Q: What does effective-mass theory with HSE06 parameters and dopant level, in ionisation statistics give for +0.19% strained GaP with Zn at a concentration of 1×10¹⁷ cm⁻³?
A: The temperature at which carriers freeze out is 180 K.

Q: What does r²SCAN give for the tetragonal Mg3Pd2Au2 (1 0 7) surface (I4/mmm)?
A: The surface energy is 1.1 J/m2.

Task: estimate the r²SCAN result for the (001) surface of RbPd2As2 (I4/mmm).
Answer: WF 1.1 eV

Q: What does r²SCAN give for tetragonal Pt5AlP (P4/mmm)?
A: The V/N is 15 Å^3/atom.

Task: estimate the HSE result for gamma-CuBr (F-43m).
Answer: theoretical electronic band gap 2.2 eV
Measurements on it find a band gap of 2.94 eV (cubic, 293 K).

Q: What does r²SCAN+rVV10 give for trigonal Ni3Ag4Ge (P-3) (NSP calculation)?
A: The theoretical electronic band gap is 0.0 eV.

Q: What does our DFT code (PBE) give for the La-first Y3Si5/Si interface with 1/3 B in plane 1 and a doping concentration of 2.5 × 10²⁰ cm⁻³?
A: The work of separation is 2.30 J/m2, the depth of the Fermi level in the slab's own bands is 0.00 eV and the common logarithm of the p-contact specific contact resistance is -8.68 Ω cm².

Q: What does r²SCAN give for the monoclinic BaLuPt2 (0 0 1) surface (P21/m)?
A: The surface energy is 0.7 J/m2.

Q: What does a calculation of Ce³⁺'s light (PBEsol ΔSCF and a learned potential's force constants) give for alpha-Sr3(PO4)2 (R-3m)?
A: The bandwidth of each component of the Ce³⁺ emission doublet at 300 K is 274 meV.

Task: estimate the r²SCAN result for Si: the Si(001) surface with 1 Ge and 3 H added, structure e618a3.
Answer: E − E_start -0.32 eV

Q: What does our DFT code (PBE) give for the Pt/Re/Ir(111) surface strained by +2% and held at 50 °C?
A: The d-band center relative to the Fermi level is -3.02 eV, the lowest ΔE for place exchange with the second layer is 0.65 eV, the adsorption energy of CO is -1.39 eV, the stretching frequency ν(M–CO) at the on-top site is 456 cm^-1 and the C–O stretch frequency of on-top CO is 2063 cm^-1.

Q: What does r²SCAN give for the tetragonal BaMg2Ge2 (1 1 2) surface (I4/mmm)?
A: The surface energy is 0.8 J/m2.

Q: What does r²SCAN+rVV10 give for HfSiO4 (I41/amd)?
A: The elastic shear modulus is 116 GPa and the elastic modulus (E) is 299 GPa.
Experimentally, it has a Young's modulus of 297 GPa (powder, nanoindentation).

Q: What does HSE06, with the vacuum from r²SCAN+rVV10 give for the (0001) surface of Pb2TeI2 (P-3m1)?
A: The IP_HSE06 is 6.14 eV and the depth of the HSE06 conduction band minimum below the vacuum level is 4.14 eV.

Task: estimate the HSE06 with charged-cell correction result for MoS2, doped with 10^18.35 cm⁻³ As, grown at 1000 °C with anion share 1.
Answer: acceptor ionisation energy 0.162 eV

Task: estimate the r²SCAN result for LaCoGe (P4/nmm).
Answer: maximum on-site magnetic moment 1.36 Bohr magnetons and abs((N_↑ − N_↓)/(N_↑ + N_↓)) at E_F 0.0 %

Task: estimate the VASP (PBE, rigid bands) result for CN|Ge4|CN at +1% strain with 20×10¹² electrons per cm².
Answer: Stark shift of the band gap -37 meV

Q: What does r²SCAN give for the (011) surface of Ca2PrMg4Ge4 (Immm)?
A: The WF is 2.4 eV.

Task: estimate the VASP (PBE) and PyCCE result for NV⁻ in 3C-SiC (back-site Sn, [¹³C] = 1.9%, [²⁹Si] = 2.7%).
Answer: ¹³C Fermi contact term at C1 60.1 MHz, nuclear-spin quantum memories per color center 0.397, T_2* 2.22 µs and T_2 1.57 ms

Q: What does r²SCAN+rVV10 give for the hexagonal ThIr3B2 (10-11) surface (P6/mmm)?
A: The surface energy is 2.1 J/m2.

Q: What does r²SCAN give for the trigonal LaAlSi2 (10-13) surface (P-3m1)?
A: The WF is 4.0 eV.

Q: What does HSE06+D3 give for orthorhombic PbBiO2Br (Cmcm)?
A: The formation energy from the elements is -1.2 eV per atom.

Task: estimate the GGA-PBEsol result for SrAl2GeO6 (P-1).
Answer: theoretical electronic band gap 3.8 eV

Q: What does r²SCAN+U give for orthorhombic CaFeO3 (Imma)?
A: The crystal density is 4.46 g/cc, the energy above the lowest-energy combination of other phases is 8 meV per atom and the density of states at the Fermi level is 0.11 per eV per atom.